Calculated properties

Within MACE-MPA-0 (machine-learned potential), Mo₂LaSi₂C (space group P4/mmm) (remark: without LO-TO splitting) is found to have a highest optical phonon frequency at Γ of 478 cm-1.
Within HISS, CuPdRh₆ (space group C2/m) (+1.5% biaxial strain in the (001) plane) is found to have a N(E) within ~0.4 eV of EF of 0.788 states/eV per atom.
Ni₃Ir₄Fe₂ (space group C2/m) was studied in r2SCAN meta-GGA (remark: not the ground state), where its N(E) within ~0.2 eV of EF equals 1.041 states/eV per atom, its spin polarization P close to the Fermi level equals -0.13 % and its largest local magnetic moment (spin contribution) equals 2.924 μ_B.
Within WC, SrY4Ag5 (space group P4/mmm) (remark: doubtful) is found to have a N(E) within ~0.2 eV of EF of 0.689 states/eV per atom.
ScCsS₂ (space group P6₃/mmc) (on the lattice of CsTmS2) was studied in DFT (PBEsol), where its mean NN distance equals 2.876 angstrom and its mean distance d_avg of the 6 nearest atoms from the Sc site equals 2.673 angstrom.
Within r2SCAN meta-GGA, PtCoMnMg (space group P4̄2m) is found to have a mean atomic volume of 14 Å³/atom.
Within r²SCAN+D3(BJ), C₁₂H₁₀CuN₁₂ (space group P1̄) (+0.75% biaxial strain in the (001) plane) is found to have a magnetic moment per atom of 0.0 μB/atom.
Within r2SCAN meta-GGA, AgGe₂Te₃ (space group C2/c) (+1% biaxial strain in the (010) plane) is found to have a largest Ge–ligand distance in the first coordination shell of 3.017 angstrom and a perpendicular strain ε⊥ along the (010) normal of -0.834 %.
Within SCAN+rVV10, Sn₂Pd₂AgNi (space group P3m1) is found to have a N(E) within ~0.2 eV of EF of 0.309 states/eV per atom.
Al₅Co (space group P3̄m1) was studied in r²SCAN+SOC, where its N(E) within ~0.2 eV of EF equals 0.403 states/eV per atom, its largest local magnetic moment (spin contribution) equals 0.913 μ_B and its max. abs. orbital moment on a single atom equals 0.035 μ_B.
Within PET-OMat-S (machine-learned potential), ZrNb (space group Pmm2) is found to have an enthalpy of formation of 0.1 eV/atom.
silicon(IV) oxide (space group Cc) (+1.5% biaxial strain in the (001) plane) was studied in r²SCAN0, where its calculated E_gap equals 8.4 eV. As measured, unstrained SiO2 (phase not stated) has a band gap of 8.8 eV.
Within DFT (PBEsol), ordered Sn₂CTe₀.₅Se₀.₅ (space group P6̄m2) (at 6 GPa) (remark: doubtful) is found to have a N(E) within ~0.2 eV of EF of 0.382 states/eV per atom.
Ga₄BP₅ (space group I4̄m2) was studied in GFN1-xTB (tight binding), where its mean atomic volume equals 20 Å³/atom.
Within HSE06 hybrid DFT, ordered In₀.₂₅Al₀.₇₅P₀.₅Sb₀.₂₅As₀.₂₅ (space group Cm) is found to have an average electron effective mass of 0.17 m₀.
Within rVV10, C₅FeO₅ (space group C2/c) is found to have a mean atomic volume of 15 Å³/atom. In the lab, it shows a volume of 16.01 Å³/atom (diffraction).
Within r2SCAN meta-GGA, FeCuGa2 (space group P4/mmm) (+2.4% uniaxial strain along [001]) (remark: doubtful: it relaxed to a cell whose proportions differ from the given one's by over 8%) is found to have a mean atomic volume of 13 Å³/atom.
Within r²SCAN+D3(BJ), titanium disulphide (space group P6₃/mmc) is found to have a B0 of 46 GPa. In experiments on TiS2 (P-3m1), the bulk modulus is 45.9 GPa.
Al₂AuAgS₄ (space group P222₁) was studied in DFT (PBEsol), where its enthalpy of formation equals -0.7 eV/atom.
Within r2SCAN meta-GGA, NiMoCl6 (space group R-3) is found to have a mean atomic volume of 21 Å³/atom.
ordered K₀.₅Na₀.₅TaO₃ (space group Amm2) was studied in DFT (PBEsol), where its mean atomic volume equals 13 Å³/atom.
Within DFT-LDA, ordered FeIr₂Ga₀.₅Al₀.₅ (space group P4/mmm) is found to have a polycrystalline longitudinal sound velocity of 5.089 km s⁻¹, a transverse elastic wave velocity in the polycrystal of 2.519 km s⁻¹ and a Debye characteristic temperature from elastic data of 357.7 K.
Cr2Ti3Hf2N7 (space group R3m) was studied in DFT-LDA, where its magnetic moment per atom equals 0.3 μB/atom.
La3CuZrS7 (space group P63) (+1.2% biaxial strain in the (10-10) plane) was studied in r2SCAN meta-GGA, where its average electron effective mass equals 0.78 m₀.
Within SevenNet-0 (machine-learned potential), Ni₅Mo (space group Cmmm) is found to have an enthalpy of formation of -0.1 eV/atom.
Within HSE06 hybrid DFT, epsilon-triiron nitride (spins up-down-up-down) is found to have a magnetic moment per atom of 0.0 μB/atom. When Fe3N (ε, P6322) is measured, the saturation moment per atom is 1.49 μB (298 K).
silver(I) cyanide (space group R3m) (+1% biaxial strain in the (11-20) plane) was studied in mTASK, where its average electron effective mass equals 0.74 m₀.
RuHfTa₆ (space group Pmmm) was studied in MACE-MPA-0 (machine-learned potential), where its mean atomic volume equals 18 Å³/atom.
Within TM, Ag₅Ti (space group P4/mmm) is found to have a magnetic moment per atom of 0.2 μB/atom.
Within evGW0@r²SCAN, SnNb₂O₆ (space group C2/c) is found to have a calculated E_gap of 3.3 eV. As measured, SnNb2O6 (C2/c) has an optical gap of 2.33 eV (roughly, with about 2.45 eV in most powders from a flux, at an unstated temperature, by diffuse reflectance).
Within r²SCAN+D3(BJ), C₄H₁₂F₄O₂S₂Sn₂ (space group P1̄) (at 6 GPa) is found to have a unit cell dimension a of 5.049 angstrom, a lattice constant b of 7.271 angstrom, a c-axis lattice parameter of 7.178 angstrom, a density of 3.306 g cm⁻³, a mean NN distance of 1.374 angstrom and a minimum first-shell distance around S of 1.535 angstrom. In the lab, C4H12F4O2S2Sn2 (P-1) shows a = 5.672, b = 7.76, c = 7.88 Å (single crystal, 100 K, single-crystal X-ray diffraction, on the paper's own axes).
Within DFT-LDA, BNH₂ (space group P4₃2₁2) (at 0.5 GPa) is found to have an average electron effective mass of 1.54 m₀.